Calculated properties

| crystal | symmetry | system | functional | average volume per atom [Å³/atom] | observed |
|---|---|---|---|---|---|
| SnSi$_3$CGe$_3$ | Cm | - | GFN1-xTB (tight binding) | 20.1 | - |
| ZrGe$_2$SiO$_8$ | C2 | - | rigid-ion Morse (force field) | 19.4 | - |
| ordered K$_{0.4}$Na$_{0.6}$I | I4/mmm | - | DFT (PBEsol) | 37.2 | - |
| CuAu-ordered In$_{0.5}$Ga$_{0.5}$Sb | - | - | MACE-MPA-0 (machine-learned potential) | 32.9 | - |
| BiAlO3 | Pmm2 | - | MACE-MPA-0 (machine-learned potential) | 12.9 | - |
| Ge5C3 | P-43m | - | GFN1-xTB (tight binding) | 15.3 | - |
| Al$_5$InN$_6$ | P31m | - | DFT (r2SCAN) | 11.1 | - |
| MgSiO3 | Imm2 | - | SevenNet-0 (machine-learned potential) | 8.8 | MgSiO3 (Pbca): volume = 10.39 Å³/atom (diffraction) |
| ordered Hg$_{0.5}$Zn$_{0.5}$S | P6$_3$mc | under an applied pressure of 4.5 GPa | Stillinger-Weber (force field) | 21.3 | - |
| Al$_2$Ge$_2$O$_5$ | P-3m1 | - | DFT (LDA) | 10.6 | - |
| IrMoO$_5$ | Amm2 | (001) biaxial strain, ε = +1.5% | DFT (PBE) | 13.6 | - |
| MnP-type FeAs | - | - | DFT (PBEsol) | 12.9 | volume = 13.81 Å³/atom (diffraction) |